SrAg₂Se₂ in I4/mmm by B3LYP => calculated minimum direct band gap 1.682 eV
2H-WSe₂, under +3% shear between [112̄0] and [0001] by HSE06+D3 => calculated minimum direct band gap 2.038 eV, energy relative to the unstrained structure 0.816 meV/atom, τ 0.425 GPa; vs measured: WSe2 (P63/mmc): smallest direct gap = 1.69 eV (as the energy of the A exciton, extrapolated to 0 K, by reflectance contrast spectroscopy, on a flake 20 nm thick)
BeZnGe₂As₄ in I4̄, under +4.5% shear between [100] and [001] by DD-RSH-CAM => calculated minimum direct band gap 1.331 eV
Ba2GeTe2F2 in P-4m2 by DFT-r2SCAN => calculated minimum direct band gap 1.385 eV
Rb₂LiIrF₆ in Fm3̄m by DFT-HSE06 => calculated minimum direct band gap 4.443 eV
MgSeO₄ in Pmn2₁ by DFT-PBEsol => calculated minimum direct band gap 3.313 eV
Cu₂CdSnSTe₃ in Cm, 1 GPa by DFT-HSE06 => calculated minimum direct band gap 0.823 eV
Zn₂PBr in I4̄2d, -0.5% [001] uniaxial strain by RS-DDH => calculated minimum direct band gap 3.034 eV